Computed values

NiSn (P63/mmc), +1.5% uniaxial strain along [0001], other dimensions held by WC → density of states within about 0.2 eV of the Fermi level 0.535 states/eV per atom, mean Fermi velocity 6.809 10⁵ m/s
FrNa2TaO4 (I-42m) by GGA-PBEsol → static dielectric constant 7.1
CdMg2S3 (Cc) by GGA-PBEsol → static dielectric constant 7.5
In3AlN3Sb (Pmm2) by PET-OMat-S (machine-learned potential) → lowest optical phonon at the zone centre (negative if imaginary) 72.47 cm⁻¹
TaAgAl (Imma) by r²SCAN+rVV10 → volume 16.1 Å³ per atom
YCuSi (P4/nmm) by r²SCAN → resistivity from phonons at 300 K (in the basal plane) 29.34 μΩ cm, resistivity from phonons at 300 K (along c) 60.67 μΩ cm, electron-phonon coupling constant λ 0.243, electrons' mean free path at 300 K 7.338 nm
CsI2 (C2/m) by GAM → theoretical smallest direct gap 1.670 eV
α-PtO2 (P63mc), +2% biaxial strain in the (0001) plane, other dimensions held by GW (G₀W₀@r²SCAN) → theoretical smallest direct gap 3.220 eV
K2LiScI6 (I4/m) by HSE → theoretical band gap 3.46 eV
AgHg2InTe2Se2 (Fmm2) by MS0 → formation energy -0.29 eV per atom
NO2 (Im-3) by DFT-LDA → volume 10.8 Å³ per atom [lab value: volume = 12.94 Å³/atom (100 K, diffraction)]
SnWMoS6 (Cm) by MACE-MPA-0+D3(BJ) (machine-learned potential) → formation energy -0.63 eV per atom
ordered Si0.5Ge0.5 (Imm2), at 1.5 GPa by r²SCAN → longest distance from Si to its first shell of neighbours 2.410 Å, change in volume -1.851 %
Cd3SbBr2Cl (Pm) by GGA-PBEsol → lowest optical phonon at the zone centre (negative if imaginary) 24.40 cm⁻¹
CdHfO3 (Cmcm) by WC → theoretical band gap 2.48 eV
Hf2ZnNi3Al2 (P-4m2) by HISS+SOC → volume 14.2 Å³ per atom
SrCaSn2S4 (P2/m) by PET-OMat-S (machine-learned potential) → bulk modulus 51 GPa
Hf4Zr2TiCrN4 (Imm2) by PBEsol+SOC → density of states within about 0.4 eV of the Fermi level 0.599 states/eV per atom, largest spin moment on one atom 1.390 μB, largest orbital moment on one atom, in size 0.020 μB
Al4BAs5 (R3m) by HSE → mean electron effective mass 0.14 electron masses
AuGaSe2 (P42/m), -1% biaxial strain in the (110) plane by r²SCAN → lowest optical phonon at the zone centre (negative if imaginary) 43.70 cm⁻¹
Al4P3As (R3m), at 6 GPa by GGA-PBEsol → lowest optical phonon at the zone centre (negative if imaginary) 60.43 cm⁻¹, mean lattice thermal conductivity at 300 K 36.45 W/(m K), lattice thermal conductivity across the c axis at 300 K 42.67 W/(m K), mean lattice thermal conductivity at 300 K with a single isotope of each element 36.45 W/(m K)
ordered Cs0.5Na0.5H (R3m) by MACE-MPA-0 (machine-learned potential) (remark: without LO-TO splitting) → highest zone-center phonon frequency 820 cm⁻¹
Ir4Bi4SeS3 (R3) by GGA-PBEsol → formation energy -0.30 eV per atom
Ba4Mg4CuAg3 (I4mm) by GGA-PBEsol → volume 29.7 Å³ per atom